formula, symmetry, expt., functional, volume [Å³/atom]
K2ScSbTe4, P2/m, -, PET-OMAD-S+D3(BJ) (machine-learned potential), 31.2
zirconium tantalum molybdenum carbide (Zr2Ta2MoC5), Imm2, -, r²SCAN+rVV10, 11.6
ordered Zn2S0.5Se0.5Po, I-42m, -, DFT (PBEsol), 25.5
CaMg4Pd2 intermetallic, P42/mnm, -, r2SCAN meta-GGA, 21.0
cadmium iodide, P-3m1, volume 35.47 Å³/atom (diffraction), DFT-LDA, 34.2
Ta2TiNb3W8Cr2, Pm, -, PET-OMat-S (machine-learned potential), 16.2
TiNb3Al8 intermetallic, Cm, -, DFT (PBEsol), 15.8
ordered Ba0.5Sr0.25Ca0.25S, P2/m, -, HSE06 hybrid DFT, 29.0
IrCu8, I4/mmm, -, r2SCAN meta-GGA, 11.9
Mg2PtAl intermetallic, P63/mmc, -, EAM (force field), 20.1
TaNbO5, Pmc21, -, BLYP, 18.0
TiTaGe, I4/mmm, -, PET-OMat-S (machine-learned potential), 17.3